DFT results

At the r²SCAN level, BaMn2As2O (space group P4/mmm) shows an E_form of -1.25 eV per atom. At the r2SCAN+U level, BaMo2O4 (space group Cmcm, No. 63) shows an E_form of -2.21 eV per atom. According to r2SCAN+U, BaFe4O7 (space group P312, No. 149) has a computed electronic band gap of 2.26 eV. According to r²SCAN, La2Al3Br15 (space group R32) has a magnetic moment of 0.00 Bohr magnetons per atom. At the PBEsol+DMFT at 600 K, paramagnetic level, MnSO4 (space group I-42m, No. 121) (double counting: following, kelvin: 600) shows a band gap of the paramagnetic state from DMFT of 6.3 eV, a largest persistent on-site moment along one axis in the paramagnetic DMFT solution of 4.9 μB and a largest DMFT instantaneous local moment m_inst along the spin quantisation axis of 4.91 μB. At the r²SCAN level, SrHfO3 (space group Pnma) shows a computed electronic band gap of 4.77 eV. As measured, SrHfO3 (Pnma) has a band gap of 6.1 eV (film, spectroscopic ellipsometry). According to r²SCAN, LaIrPbH2 (space group P63/mmc) has a modulus of elasticity in shear of 32 GPa and an elastic modulus (E) of 86 GPa. According to r2SCAN+rVV10, CaFe4P4 (space group P4/mmm, No. 123) has a maximum atomic magnetic moment μ_max of 1.69 μB, a magnetization of 0.00 T, an absolute value of the spin polarization at EF of 0.0 % and an energy of the lowest non-ferromagnetic order relative to the ferromagnetic state of -24 meV per magnetic atom. At the r2SCAN+rVV10 level, Ho2S3 (space group R-3c, No. 167) shows a cell volume per atom of 24.6 Å^3/atom. According to HSE06, Rb2AuScCl6 (space group Fm-3m) has a computed electronic band gap of 3.36 eV. At the r²SCAN level, Mo13Fe3Pt16 (space group Cmmm, No. 65) shows an E_form of -0.26 eV per atom. According to r²SCAN, LuMnCo4 (space group P6/mmm) has an E_form of -0.12 eV per atom.